{"compound": "TaW2MoSe8", "space_group": "No. 25", "method": "GFN1-xTB (tight binding)", "mean atomic volume [Å³/atom]": 18.8}
{"compound": "Hf3Ta3BC5", "space_group": "Cm", "system": "-0.8% biaxial strain in the (001) plane", "method": "DFT-PBEsol", "mean atomic volume [Å³/atom]": 11.6}
{"compound": "ordered PtIn1.5Ga0.5", "space_group": "No. 115", "system": "pressurized to 4.5 GPa", "method": "PET-OMAD-S (machine-learned potential)", "mean atomic volume [Å³/atom]": 19.8}
{"compound": "CoCu", "space_group": "C2/m", "method": "DFT-PBE", "mean atomic volume [Å³/atom]": 11.4}
{"compound": "PtPdNi2Ge4", "space_group": "Pm", "method": "DFT (LDA)", "mean atomic volume [Å³/atom]": 14.3}
{"compound": "InAlSb2", "space_group": "P-4m2", "method": "PBE+D3(BJ)", "mean atomic volume [Å³/atom]": 32.2}
{"compound": "IrNi3Si4", "space_group": "Pmc21", "method": "DFT-PBE", "mean atomic volume [Å³/atom]": 12.9}
{"compound": "In3NPAs", "space_group": "No. 156", "method": "DFT-PBEsol", "mean atomic volume [Å³/atom]": 22.7}
{"compound": "Mg14AgSb", "space_group": "No. 187", "method": "DFT (r2SCAN)", "mean atomic volume [Å³/atom]": 21.8}
{"compound": "La2GaInO6", "space_group": "R-3", "method": "DFT-PBE", "mean atomic volume [Å³/atom]": 13.3}
{"compound": "Cs2CuAlCl6", "space_group": "No. 225", "method": "DFT-PBE", "mean atomic volume [Å³/atom]": 25.8}
{"compound": "SnO2", "space_group": "No. 87", "method": "rigid-ion Morse (force field)", "mean atomic volume [Å³/atom]": 13.9, "experimental value": "SnO2 (P42/mnm): volume 11.91 Å³/atom (diffraction)"}
{"compound": "Sr2BiTaO6", "space_group": "No. 14", "method": "vdW-DF-C09", "mean atomic volume [Å³/atom]": 14.9}
{"compound": "Ni4AuCuSn2", "space_group": "R-3m", "system": "-3.6% biaxial strain in the (10-10) plane", "method": "DFT-PBE", "mean atomic volume [Å³/atom]": 14.0}
{"compound": "In2GaP2Sb", "space_group": "No. 44", "method": "PET-OMat-S (machine-learned potential)", "mean atomic volume [Å³/atom]": 27.4}
{"compound": "Mo4Te3", "space_group": "R-3m", "method": "PBE+D3(BJ)", "mean atomic volume [Å³/atom]": 19.0}
{"compound": "InGa2As3", "space_group": "No. 21", "method": "DFT-PBEsol", "mean atomic volume [Å³/atom]": 24.5}
{"compound": "SnSiO4", "space_group": "Pmn21", "method": "SevenNet-l3i5 (machine-learned potential)", "mean atomic volume [Å³/atom]": 10.2}
{"compound": "HfO2", "space_group": "No. 205", "method": "DFT (r2SCAN)", "mean atomic volume [Å³/atom]": 11.4, "experimental value": "HfO2 (P21/c): volume 11.53 Å³/atom (diffraction)"}
{"compound": "Ti2SiGe", "space_group": "Pmmm", "system": "-1.5% biaxial strain in the (001) plane", "method": "PET-OMAD-S (machine-learned potential)", "mean atomic volume [Å³/atom]": 14.7}
{"compound": "4H-SiC", "space_group": "No. 186", "system": "-1.2% biaxial strain parallel to (0001)", "method": "non-SCC DFTB (tight binding)", "mean atomic volume [Å³/atom]": 10.3, "experimental value": "unstrained SiC (R3m): volume 10.35 Å³/atom (diffraction)"}
{"compound": "ordered CdS0.5Se0.5", "space_group": "No. 8", "method": "Stillinger-Weber (force field)", "mean atomic volume [Å³/atom]": 26.2}
{"compound": "In2Ga2N3As", "space_group": "No. 25", "system": "+0.5% biaxial strain parallel to (100)", "method": "MACE-MPA-0 (machine-learned potential)", "mean atomic volume [Å³/atom]": 16.4}
{"compound": "CoCuInSb", "space_group": "No. 31", "system": "-1.2% biaxial strain parallel to (001)", "method": "PET-OMat-S (machine-learned potential)", "mean atomic volume [Å³/atom]": 17.9}
{"compound": "HfZr2NbO8", "space_group": "Pmm2", "method": "DFT-PBEsol", "mean atomic volume [Å³/atom]": 10.8}
{"compound": "FeNiO3", "space_group": "No. 148", "system": "-1% biaxial strain parallel to (10-10)", "method": "DFT-PBE", "mean atomic volume [Å³/atom]": 9.0}
{"compound": "ordered InSe0.75S0.25", "space_group": "No. 156", "system": "ordering with P3m1 symmetry, 17% of pairs unlike", "method": "PBE+D3(BJ)", "mean atomic volume [Å³/atom]": 28.3}
{"compound": "Ru2NiAl3", "space_group": "Pmmm", "method": "DFT (LDA)", "mean atomic volume [Å³/atom]": 12.5}
{"compound": "MgSnAs2", "space_group": "R3m", "method": "DFT (LDA)", "mean atomic volume [Å³/atom]": 26.9}
{"compound": "SnZn3Hf4O12", "space_group": "Im-3", "method": "PET-OMat-S (machine-learned potential)", "mean atomic volume [Å³/atom]": 12.2}
{"compound": "rock-salt BaS", "space_group": "No. 225", "system": "+1.5% biaxial strain parallel to (001)", "method": "DFT-PBE", "mean atomic volume [Å³/atom]": 34.2, "experimental value": "unstrained BaS (Fm-3m): volume 32.58 Å³/atom (diffraction)"}
{"compound": "TaNb2Ru9", "space_group": "No. 123", "method": "PET-MAD-S 1.6 (machine-learned potential)", "mean atomic volume [Å³/atom]": 14.6}